rSCAN gives AuB [P4/nmm] a density of states within about 0.2 eV of the Fermi energy of 0.305 states/eV per atom and a Fermi velocity averaged over the Fermi surface of 6.660 10⁵ m/s.
r²SCAN+D3(BJ) gives Ta6Te3S [Amm2] a mean separation ⟨d⟩ between sulfur and its 5 closest neighbors of 2.589 Å.
PBEsol+D3(BJ) gives SrGa2P2 [R-3m] a K0 of 70 GPa.
GFN1-xTB (tight binding) predicts that TiPt8 [I4/mmm] (remark: without LO-TO splitting) has a maximum zone-center phonon frequency (no LO-TO splitting) of 159 cm⁻¹.
PET-OMat-S (machine-learned potential) gives Na2SrPbCl6 [R3] (shear strain of +2.25% between the [11-20] and [1-100] directions) a strain energy per atom of 0.396 meV per atom and a tangential stress of 0.180 GPa.
MS1 predicts that K2SrI4 [C2/m] has a calculated min. direct gap of 4.486 eV.
rVV10 gives H5NCl2 [Imm2] a lowest q = 0 optical phonon frequency ν_opt (minus sign if imaginary) of 89.51 cm⁻¹.
r²SCAN+D3(BJ) predicts that SiSSe [Ima2] (+1% (010) biaxial strain) has an atomic volume of 26.6 Å³/atom.
MACE-MPA-0 (machine-learned potential) gives MgZrGa6 [P4/mmm] a K0 of 74 GPa.
In the lab, unstrained Sc2O3 (Ia-3) shows a volume of 11.96 Å³/atom (diffraction). rigid-ion Morse (force field) gives B-type Sc2O3 (-1.5% uniaxial deformation along [001]) an atomic volume of 11.5 Å³/atom.
optB88-vdW predicts that AgCuAlGaTe4 [I-4] has an atomic volume of 29.7 Å³/atom.
PET-OMAD-S (machine-learned potential) predicts that Cd2GeSiAsP3 [P1] has a K0 of 73 GPa.